First-principles data

DFT-PBE gives Ca$_2$NCl in P$\bar{3}$m1, #164 a ΔE$_f$ of -1.5 eV atom⁻¹.
PBE+D3 gives GeSi$_2$N$_4$ in P2$_1$/m, #11 a calculated smallest valence-to-conduction band gap at the same k-point of 3.707 eV.
DFT (LDA) gives a two-dimensional (2D) nanosheet of AlSe (constrained to the GaSe lattice) an EA of 4.1 eV.
PET-OMat-S+D3(BJ) (machine-learned potential) predicts that SrTiO$_3$ in R3m, #160 (under biaxial strain of +1.5% in the (11$\bar{2}$0) plane) has a mean atomic volume of 12 Å³ per atom. Experiment gives unstrained SrTiO3 (Pm-3m) a volume of 11.85 Å³/atom (diffraction).
DFT (LDA) gives Ca$_2$AgAuP$_2$ in P$\bar{6}$m2, #187 a mean atomic volume of 20 Å³ per atom.
DFT-PBE predicts that MnGe$_3$S$_2$Se$_2$ in Imm2, #44 (under biaxial strain of +3% in the (001) plane) has a unit-cell parameter a of 5.655 Å, a b-axis lattice constant of 5.690 Å, a lattice parameter c of 10.89 Å, a mass per unit volume of 4.692 g/cm3, a ⟨d$_{NN}$⟩ of 2.601 Å and a minimum distance from Mn to its nearest neighbors of 2.501 Å.
DFT-PBEsol gives MgZnGeSb2 in P-6m2 (at 1.5 GPa) a mean atomic volume of 25 Å³ per atom.
DFT-PBEsol predicts that YInAlGaO6 in R3 has a reciprocal of the direction-averaged inverse hole effective mass of 2.150 m₀.
PET-OMat-S (machine-learned potential) gives a sheet of In2Te2S a ΔE$_f$ of -0.3 eV atom⁻¹.
DFT (LDA) gives AgAuSn$_6$Bi$_2$ in P2, #3 a ΔE$_f$ of 0.0 eV atom⁻¹.
DFT-PBE predicts that InSbPAs in Pmm2 has a mean atomic volume of 25 Å³ per atom.
DFT-HSE06 gives Cs$_2$TiCl$_3$Br$_3$ in R3m, #160 (at 4.5 GPa) a calculated bandgap energy of 2.5 eV.
PBE+D3(BJ) gives NbW$_2$MoS$_8$ in Imm2, #44 (uniaxial [001] strain of -4.5%, laterally clamped) a ⟨d$_{NN}$⟩ of 2.386 Å, a minimum distance from W to its nearest neighbors of 2.380 Å and a longest W bond length in the first coordination shell of 2.408 Å.
rev-vdW-DF2 predicts that ordered Sn$_{0.5}$Ge$_{0.5}$Se in Pmn2$_1$, #31 (under biaxial strain of -1.5% in the (010) plane) has a mean atomic volume of 25 Å³ per atom.
rVV10 predicts that a two-dimensional (2D) nanosheet of ordered Hf$_{0.5}$Zr$_{0.5}$Se$_2$ (+3% uniaxial strain along the shortest lattice vector, other dimensions fixed) has a reciprocal of the direction-averaged inverse hole effective mass of 0.160 m₀.
GFN1-xTB (tight binding) predicts that SnSi$_2$ in P6/mmm, #191 (remark: doubtful: it relaxed to a cell whose proportions differ from the given one's by over 8%) has a mean atomic volume of 17 Å³ per atom.
DFT-PBEsol gives B2 LaMg (under biaxial strain of -1% in the (110) plane) a DOS within ~0.2 eV of E$_F$ of 1.023 states/eV per atom, an average Fermi velocity of 3.559 10⁵ m/s, a strain energy E$_s$ of 1.445 meV per atom and an average of the two in-plane principal stresses (tension taken as positive) of -0.849 GPa.
RPBE predicts that LaAu$_2$Si$_2$ in I4/mmm, #139 has a DOS within ~0.2 eV of E$_F$ of 0.277 states/eV per atom.
DFT-PBE gives Fe$_4$Zn$_{13}$Si$_4$ in F$\bar{4}$3m, #216 a ΔE$_f$ of -0.1 eV atom⁻¹.
PW91 predicts that Ta$_3$CN$_2$ in Imm2, #44 (under biaxial strain of +3% in the (001) plane) has a DOS within ~0.4 eV of E$_F$ of 0.234 states/eV per atom.
PET-OMAD-S (machine-learned potential) gives Na$_2$SnMoO$_6$ in R$\bar{3}$, #148 (remark: without LO-TO splitting) a maximum zone-center phonon frequency (no LO-TO splitting) of 859 1/cm.
rev-vdW-DF2 predicts that ordered CdS$_{0.5}$Se$_{0.25}$Te$_{0.25}$ in Pmm2, #25 (at 1.5 GPa) has a calculated bandgap energy of 0.0 eV.
DFT-PBEsol gives γ-P$_3$N$_5$ in Imm2, #44 a static dielectric constant κ of 10. Experimentally, P3N5 (amorphous) has a static permittivity of 4.4 (film, 298 K, plasma-deposited, independent of frequency).
PBE+D3(BJ) gives PtBi$_2$ in I4/mmm, #139 a DOS within ~0.2 eV of E$_F$ of 0.437 states/eV per atom.
DFT-PBE gives NbCr$_2$MoP$_4$ in Pm, #6 (at 6 GPa) a magnetic moment per atom of 0.2 Bohr magnetons per atom.
PBE+D3(BJ) gives MoSSe in P6$_3$mc, #186 (under biaxial strain of +2.4% in the (0001) plane) a mean atomic volume of 19 Å³ per atom.
MACE-MPA-0+D3(BJ) (machine-learned potential) gives HfSiO4 in Cmmm a mean atomic volume of 10 Å³ per atom. Experiment gives HfSiO4 (I41/amd) a volume of 10.73 Å³/atom (diffraction).
DFT (LDA) predicts that C15 CaNi$_2$ (under biaxial strain of +2.4% in the (001) plane) has a mean atomic volume of 14 Å³ per atom.
MACE-MPA-0 (machine-learned potential) predicts that YBiAl2O6 in R32 (remark: without LO-TO splitting) has a maximum zone-center phonon frequency (no LO-TO splitting) of 721 1/cm.
DFT-PBE predicts that FeMo in Pm$\bar{3}$m, #221 has an elastic stiffness coefficient c$_{12}$ of 194.6 GPa, an elastic stiffness coefficient c$_{44}$ of 101.0 GPa, a maximum site-projected spin moment of 1.959 μ_B, a polycrystalline Poisson's ratio ν (Hill average) of 0.364, a longitudinal wave velocity of the polycrystalline aggregate of 5.726 km/s and a transverse wave speed c$_T$ in a polycrystalline solid of 2.649 km/s.
DFT (LDA) gives rock-salt PbTe (+2.4% (111) biaxial strain, out-of-plane dimension fixed) a ⟨d$_{NN}$⟩ of 3.246 Å, a minimum distance from Te to its nearest neighbors of 3.246 Å and a longest Te bond length in the first coordination shell of 3.246 Å.
DFT-HSE06 gives SrMgF$_4$ in P4/mmm, #123 a calculated bandgap energy of 7.8 eV.